[GGA-PBEsol] magnesium tantalate (MgTa2O6) (C2/m): average high-frequency dielectric constant = 4.185, n_∞ (orientational average) = 2.046; vs experiment: MgTa2O6 (P42/mnm): refractive index = 2.07 (in the basal plane, direct focusing in a polarizing microscope)
[DFT-LDA] RbLi2SbBr6 (R-3): average high-frequency dielectric constant = 3.520, n_∞ (orientational average) = 1.876, Δn (n_e − n_o) = -0.275